Simulation summary

r2SCAN+U predicts that monoclinic double perovskite Lu2NiMnO6 has an ω_max of 673 cm^-1, a frequency of the highest longitudinal optical (LO) mode at the Γ point of 662 cm^-1, an average phonon frequency ⟨ω⟩ of 353 cm^-1, a Debye temperature from the mean lattice vibrational frequency of 678 K, a widest phononic band gap of 0 cm^-1 and a zero-point vibrational energy of 65.7 meV atom⁻¹. r2SCAN gives Ca2BiScO6 (#14) an electron polaron coupling constant α of 2.33, a binding energy of the electron polaron of 153 meV, an electron polaron effective mass of 1.2 m₀ and an average LO phonon energy of 64 meV. r2SCAN gives Sr2Zn3O5 (#71) (remark: has imaginary modes; without LO-TO splitting) a highest Γ-point phonon frequency of 610 cm^-1. HSE06 + SOC predicts that SrB6 (#221) has an intrinsic Seebeck coefficient at 300 K with DOS scattering of -326 uV/K, an intrinsic Seebeck coefficient at 600 K with DOS scattering of -212 uV/K and an intrinsic Seebeck coefficient at 900 K with DOS scattering of -177 uV/K. r2SCAN and HSE06 predicts that LiRuF6 (#148) has a wavenumber of the highest-lying longitudinal polar phonon of 729 cm^-1. r2SCAN predicts that TiNb3N4 (Pm-3m) (remark: In frozen waves, with the same functional and other k-points, the mode nearest to the one at 224i cm⁻¹ lies at 199i, so that frequency is doubtful) has a K of 317 GPa. Experiment gives BeSe (F-43m) an electronic permittivity of 6.1. HSE06 predicts that BeSe (#164) has an electronic dielectric constant of 4.93, a refractive index n of 2.22, a birefringence δ of 0.243, a reflectivity below the band gap of 0.144 and an electronic polarizability of 4.99 Å³ per formula unit. HSE06 + SOC predicts that hole-type charge carriers in Bi3InO6 (#148) has a S (600 K, doping 1e+18 cm⁻³) of 772 uV/K, a S (600 K, doping 1e+19 cm⁻³) of 574 uV/K, a S (600 K, doping 1e+20 cm⁻³) of 375 uV/K and a S (600 K, doping 1e+21 cm⁻³) of 175 uV/K. r2SCAN+rVV10 gives Ca2N (#166) an axial strain εa (%) at a volume strain of 1% of 0.23 and a percent change in lattice parameter c per 1% change in volume of 0.54. r2SCAN predicts that Ta5Ge3 (#140) has an EPC constant λ of 0.46, a relative contribution of the three lowest phonon branches to λ of 10 %, a Tc of 0.71 K, a Tc^aniso of 0.72 K, a McMillan Tc of 0.79 K and a critical temperature Tc estimated with the Allen–Dynes equation of 0.81 K. HSE06 + SOC predicts that hole-type charge carriers in Ba2Pd(PO4)2 (#12) has a S (600 K, doping 1e+18 cm⁻³) of 781 uV/K, a S (600 K, doping 1e+19 cm⁻³) of 582 uV/K, a S (600 K, doping 1e+20 cm⁻³) of 383 uV/K and a S (600 K, doping 1e+21 cm⁻³) of 178 uV/K. HSE06 + SOC gives ordered W0.25Mo0.75SeS (#156) an intrinsic Seebeck coefficient at 600 K with DOS scattering of -461 uV/K and an intrinsic Seebeck coefficient at 900 K with DOS scattering of -372 uV/K. r2SCAN+rVV10 predicts that K2Te3 (#62) has a lattice vibrational free energy at 50 K of 15 meV atom⁻¹, a lattice vibrational free energy at 100 K of 6 meV atom⁻¹, a lattice vibrational free energy at 200 K of -28 meV atom⁻¹, a lattice vibrational free energy at 298 K of -73 meV atom⁻¹, a lattice vibrational free energy at 600 K of -256 meV atom⁻¹ and a lattice vibrational free energy at 1000 K of -559 meV atom⁻¹. r2SCAN gives LaWBO6 (#4) a most intense Raman peak of 931 cm^-1, an area % of the strongest Raman peak of 24, an absolute Raman scattering efficiency of the strongest line of 210 ×10⁻⁹ per cm per sr, a summed Raman efficiency ΣS_i (all peaks) of 870 ×10⁻⁹ per cm per sr and a mean ε∞ of 3.77. r2SCAN predicts that hcp Zn (P63/mmc) has a temperature coefficient of resistance (TCR) at 300 K of 0.35 % per K, a 77 K resistivity of 1.3 μΩ-cm, an electrical resistivity ρ at 300 K of a 8 nm wire oriented along the most favourable of the three axes of 14 μΩ-cm, a current-weighted MFP at 300 K of 17 nm, a τ_Drude (300 K) of 9.0 fs and a Wiedemann–Franz estimate of κe at T = 300 K of 120 W m⁻¹ K⁻¹. r2SCAN and r2SCAN+rVV10 predicts that ZnGa2Te3S (#1) (remark: signs depend on the cell's orientation) has a Pockels tensor component r41 of 4.52 pm/V, a Pockels tensor component r63 of 4.51 pm/V, a Pockels tensor component r52 of 4.43 pm/V, a Pockels tensor component r23 of 1.11 pm/V, a Pockels tensor component r11 of 1.07 pm/V and a Pockels tensor component r51 of -1.07 pm/V.